| compound | space group | case | theory | calculated Eg [eV] | observed |
|---|---|---|---|---|---|
| gallium(II) sulfide (GaS) | - | 2D sheet, on the lattice of GaSe | DFT-LDA | 1.56 | - |
| GeSiO4 | P21212, No. 18 | at 8 GPa | GGA-PBE | 3.25 | - |
| TaNbV2O8 | P-1 | no spin | GGA-PBE | 0.00 | - |
| RuOCl2 | - | sheet | MS2 | 0.00 | - |
| alpha-quartz germania | P3221, No. 154 | at 1.5 GPa | r2SCAN meta-GGA | 4.06 | GeO2 (hexagonal, quartz type, P3121) at ambient pressure: band gap 6.6 eV |
| MoP | P-6m2 | +1.6% uniaxial strain along [0001] | GGA-PBEsol | 0.00 | unstrained MoP (P-6m2): band gap 0 eV (a metal, no gap) |
| L12 Cu3Ag | Pm-3m | +2% biaxial strain in the (001) plane | DFT-LDA | 0.00 | - |
| GeSi5N8 | I-4, No. 82 | +2% biaxial strain in the (001) plane | PBE+D3 | 3.47 | - |
| Zr3TiZn8 | R3m | +2.25% uniaxial strain along [0001], other dimensions held | r2SCAN meta-GGA | 0.00 | - |
| NbVO5 | Cc, No. 9 | +4.5% uniaxial strain along [001] | GGA-PBE | 1.98 | - |
| CuNi2O3 | C2/m, No. 12 | - | GGA-PBE | 0.00 | - |
| Ag2InScO4 | P-3m1, No. 164 | +2% biaxial strain in the (0001) plane, other dimensions held | GGA-PBE | 0.83 | - |
| anatase hafnia | I41/amd, No. 141 | - | AM05 | 4.49 | HfO2 (phase not stated): band gap 6.0 eV |
| InGaO3 | R32, No. 155 | +3% biaxial strain in the (10-10) plane | HSE06@PBE | 2.85 | unstrained InGaO3 (β-Ga2O3 type, C2/m): band gap 3.3 eV (approximate) |
| L21 Rh2NiSn | - | - | GGA-PBEsol | 0.00 | - |
| magnesium silicide (Mg2Si) | Fm-3m, No. 225 | - | GW (G₀W₀@PBE) | 0.54 | band gap 0.77 eV (extrapolated to 0 K) |
| LaScAl2O6 | I-42m, No. 121 | at 1.5 GPa | HSE06+D3(BJ)-ATM | 4.66 | - |
| sodium chromite (NaCrO2) | C2/m, No. 12 | -1.5% uniaxial strain along [001] | GGA-PBEsol | 1.44 | - |
| YSc2InN4 | I4/mmm, No. 139 | +0.75% uniaxial strain along [100] | GGA-PBE | 0.66 | - |
| Ge3SnTi2O9 | P4/mmm | - | LAK | 1.81 | - |
| In2PSb | R3m, No. 160 | - | HSE03 | 0.00 | - |
| Li2BrCl | Fd-3m, No. 227 | - | LAK | 6.35 | - |
| SbFeO3 | R3c | no spin | PW91 | 0.00 | - |
| LuTaSe4 | P-4m2 | - | revPBE | 0.00 | - |